Simulation summary

YTaN2 (P6_3/mmc, hexagonal) was studied in hybrid DFT (HSE06), where its volume equals 11.9 Å³ per atom. MgScTi (P4/nmm, tetragonal) was studied in r²SCAN+rVV10, where its volume equals 21.0 Å³ per atom. Within DFT (r2SCAN), Mn2STe (Pmn2_1, orthorhombic) (at a pressure of 1.5 GPa) is found to have a volume of 26.2 Å³ per atom. BiGaF6 (R-3) (+1% biaxial strain in the (11-20) plane) was studied in DFT (PBEsol), where its volume equals 15.6 Å³ per atom. Within LDA+U, KNa2VO4 (I-42m, tetragonal) is found to have a volume of 14.0 Å³ per atom. Ta4Zr3TiSi4 (C2/m) was studied in hybrid DFT (HSE06), where its volume equals 17.0 Å³ per atom. Within Stillinger-Weber (force field), CdHg4Se4Te (I-4m2, tetragonal) is found to have a volume of 29.1 Å³ per atom. In the lab, B (R-3m) at ambient pressure shows a volume of 7.32 Å³/atom (diffraction). alpha-boron (at a pressure of 7.5 GPa) was studied in PET-OMAD-S (machine-learned potential), where its volume equals 6.9 Å³ per atom. Within BEEF-vdW, TaMo4 (P-1, triclinic) is found to have a volume of 16.3 Å³ per atom. Within rev-vdW-DF2, SrGa5 (P6/mmm) is found to have a volume of 21.5 Å³ per atom. Within MACE-MPA-0 (machine-learned potential), ScZrTi2Sb2 (I4mm, tetragonal) is found to have a volume of 20.7 Å³ per atom. When unstrained GaPO4 (P3121) is measured, the volume is 12.74 Å³/atom (293 K, diffraction). Within MACE-MPA-0 (machine-learned potential), GaPO4 (I-4) (+1.5% uniaxial strain along [110]) is found to have a volume of 16.2 Å³ per atom.